DFT results

At the PBE0 level, calcium phosphide (Ca3P2) in P-3m1, No. 164 (+2% uniaxial strain along [11-20], other dimensions held) shows a calculated band gap of 2.28 eV.

According to MS2, Al4As3Sb in Cm, No. 8 has a calculated band gap of 1.33 eV.

At the PBE level, Sc3GaAl2N6 in Cm (on the lattice of Sc3InAl2N6) shows a calculated band gap of 2.53 eV.

At the PBE level, Mg2CdZn3O6 in R3 (+2.4% uniaxial strain along [0001], other dimensions held) shows a calculated band gap of 1.22 eV.

At the GW (G0W0 from PBE) level, wurtzite GaAs shows a calculated band gap of 0.55 eV. As measured, GaAs (sphalerite, F-43m) has a band gap of 1.42 eV (298 K).

At the HSE06@PBE level, tungsten molybdenum oxide (WMoO6) in P21/m, No. 11 (+3% biaxial strain in the (001) plane) shows a calculated band gap of 1.72 eV.

At the r2SCAN level, magnesium arsenide (Mg3As2) in Pn-3m, No. 224 shows a calculated band gap of 1.24 eV. Experimentally, Mg3As2 (cubic, Ia-3) has a band gap of 2.6 eV.

At the GW (G0W0 from PBE) level, CsLiI2 in P-3m1 shows a calculated band gap of 5.13 eV.

At the r2SCAN level, potassium tantalum niobium oxide (K3TaNb2O9) in Cm, No. 8 shows a calculated band gap of 2.35 eV.

At the TPSS level, SrAg2ZrSn2 in R3m (+1.6% biaxial strain in the (0001) plane) shows a calculated band gap of 0.00 eV.

According to revTPSS, SnSi2O6 in C2, No. 5 (-1.6% biaxial strain in the (001) plane) has a calculated band gap of 3.37 eV.

At the PBE level, B20 RuSi shows a calculated band gap of 0.23 eV. Experiment gives it a band gap of 0.26 eV (electrical transport).

At the PBE+D3(BJ) level, wurtzite InN in P63mc (+1.5% biaxial strain in the (10-10) plane) shows a calculated band gap of 0.00 eV. When unstrained InN (wurtzite, P63mc) is measured, the band gap is 0.69 eV (298 K).

According to PBEsol, cesium strontium bromide (CsSrBr3) in Cm, No. 8 has a calculated band gap of 4.19 eV.

At the PBE level, lanthanum aluminum oxide (LaAlO3) in Imma, No. 74 (at 1.5 GPa) shows a calculated band gap of 3.80 eV. As measured, LaAlO3 (perovskite) at ambient pressure has a band gap of 5.6 eV (d-state bandgap).

At the LAK level, LiSn3O4 in Cmmm (at 20 GPa) shows a calculated band gap of 0.00 eV.

At the PBE+D3(BJ) level, Mo4S3Se3Te2 in Pm, No. 6 (-3% biaxial strain in the (001) plane) shows a calculated band gap of 0.58 eV.

At the RPBE level, SrCrO4 in I41/amd (on the lattice of CaCrO4) shows a calculated band gap of 2.42 eV. When unstrained SrCrO4 (monazite-type, P21/c) is measured, the band gap is 2.45 eV (optical absorption).

According to TPSS, the W-Mo-Ru-Co compound WMoRuCo in Pmmm, No. 47 (on the lattice of NbMoRuCo) has a calculated band gap of 0.00 eV.

According to PBEsol, the Fe-Pt-Pd compound Fe2PtPd9 in P4/mmm, No. 123 has a calculated band gap of 0.00 eV.

According to r2SCAN+rVV10, barium calcium chromium oxide (BaCaCr2O6) in P4/mmm, No. 123 (spins ferromagnetic) has a calculated band gap of 0.00 eV.

According to WC, vanadium tungsten carbide (VWC2) in Pmm2, No. 25 has a calculated band gap of 0.00 eV.

At the HSE06@PBE level, quartz (SiO2) in P3221, No. 154 (+0.5% biaxial strain in the (0001) plane) shows a calculated band gap of 7.76 eV. When unstrained SiO2 (quartz, P3121) is measured, the band gap is 9.0 eV (approximate).

According to HSEsol, MgHgO2 in P3m1 has a calculated band gap of 0.86 eV.